Task: estimate the DFT (r2SCAN) result for Sr2PbSe3 in P-3m1.
Answer: formation energy -1.80 eV/atom

Measurements on GaAl2N3 (alloy, P63mc) find a refractive index of 2.174 (film, in the basal plane, prism coupling at 632.8 nm).
Task: estimate the HSE06+BSE result for orthorhombic GaAl2N3 in Immm (at 6 GPa).
Answer: refractive index at 589 nm with excitons 2.412

Task: estimate the PET-MAD-S 1.6 (machine-learned potential) result for rhombohedral Al7P2As3Sb2 in R3m ((10-10) biaxial strain, ε = +3%).
Answer: lowest optical phonon at the zone centre (negative if imaginary) 36.60 cm⁻¹

When NiSi (Pnma) is measured, the band gap is 0 eV (a metal, no gap).
Task: estimate the MN12-SX result for orthorhombic NiSi (nickel monosilicide) in Pmmn.
Answer: computed band gap 0.00 eV

Q: What does HISS give for tetragonal Sb2CrO2Te3 in I4/mmm?
A: The magnetic moment is 0.37 μB/atom.

Task: estimate the DFT (PBEsol) result for Ti2VSi3 in Amm2 (+1.6% biaxial strain in the (100) plane).
Answer: lowest optical phonon at the zone centre (negative if imaginary) 145.2 cm⁻¹

Q: What does DFT (LDA) give for trigonal TiMo3S4Te4 in P3m1 (-0.5% [11-20] uniaxial strain)?
A: The density of states within about 0.4 eV of the Fermi level is 0.321 states/eV per atom.

Task: estimate the r2SCAN+D3(BJ) result for BSH in P21/m (on the lattice of BSF) (remark: without LO-TO splitting).
Answer: highest zone-center phonon 2628 cm-1